{"compound": "fluorite-type Al2Cu", "system": "(110)-oriented surface, 10.1 Å slab", "method": "LDA", "work function Φ [eV]": 4.64}
{"compound": "Al3InGa4As8", "space_group": "R3m", "method": "MACE-MPA-0 (machine-learned potential)", "GH [GPa]": 29.52, "polycrystalline Young's modulus (Hill) [GPa]": 77.17, "C11 [GPa]": 117.0, "C12 [GPa]": 47.42, "C13 [GPa]": 36.34, "C33 [GPa]": 125.6}
{"compound": "In5PAs4", "space_group": "Cm", "system": "neutral In monovacancy (V_In) (site 1 of 5), cell size N_atoms = 30", "method": "HSEsol", "calculated HOMO-LUMO gap [eV]": 0.000}
{"compound": "wurtzite SiGe", "system": "(10-10)-oriented surface, d_slab = 6.8 Å, hydrogen termination", "method": "PBEsol", "EA [eV]": 3.56}
{"compound": "PbCdSSe", "space_group": "P3m1", "method": "PBE", "average electron effective mass [mₑ]": 0.28}
{"compound": "WMo", "space_group": "Cmmm", "method": "PBE", "electronic density of states near the Fermi level (within about 0.2 eV) [states/eV per atom]": 0.548, "Fermi-surface average of vF [10⁵ m/s]": 7.526}
{"compound": "InBP2", "space_group": "P3m1", "system": "(11-20)-oriented surface, 3.7 Å slab", "method": "LDA", "VBM depth below vacuum [eV]": 5.47}
{"compound": "HfZrTiN3", "space_group": "Imm2", "method": "MACE-MPA-0 (machine-learned potential)", "bulk modulus [GPa]": 258}
{"compound": "CoFe", "space_group": "P-6m2", "system": "(11-20) surface, 8.6 Å film", "method": "MACE-MPA-0 (machine-learned potential)", "surface energy γ [J/m²]": 2.34}
{"compound": "aluminum arsenide", "method": "MACE-MPA-0 (machine-learned potential)", "GH [GPa]": 35.29, "polycrystalline Young's modulus (Hill) [GPa]": 93.09, "C11 [GPa]": 114.8, "C12 [GPa]": 71.04, "C44 [GPa]": 48.63, "Poisson's ratio (Voigt–Reuss–Hill average)": 0.319, "measured": "shear modulus = 42.4 GPa, Young's modulus = 116 GPa, C11 = 119.3 GPa (zinc blende, 300 K), C12 = 57.5 GPa (zincblende), C44 = 59.5 GPa (zinc blende, 300 K), Poisson's ratio = 0.3 (zincblende)"}
{"compound": "W2S3Te", "space_group": "P3m1", "system": "As substituting for S (site 3 of 3), 1 in 12", "method": "r2SCAN+rVV10", "remark": "doubtful: it includes the strain energy of another functional's geometry", "substitution energy E_sub [eV]": 1.82}
{"compound": "InBiSc2Te6", "space_group": "Pm", "method": "PET-MAD-S 1.6+D3(BJ) (machine-learned potential)", "heat of formation [eV atom⁻¹]": -0.87}
{"compound": "monoclinic germanium arsenide", "space_group": "C2/m", "system": "nanosheet, layer count 2", "method": "r2SCAN+D3(BJ)", "remark": "doubtful", "cleaving energy [J/m²]": 0.39}
{"compound": "Li4PCl", "space_group": "R-3m", "method": "PBE", "C33 [GPa]": 36.61, "C44 [GPa]": 11.47}
{"compound": "TaWMoN3", "space_group": "Pmn21", "system": "neutral Mo monovacancy (V_Mo), cell size N_atoms = 24", "method": "PBEsol", "average outward displacement of the defect's nearest neighbors [Å]": 0.033, "largest host-atom relaxation distance [Å]": 0.084}
{"compound": "B1 lead(II) telluride", "method": "PBEsol", "calculated band-gap energy [eV]": 0.82, "measured": "band gap = 0.19 eV (rock salt, 4 K, earlier experiment)"}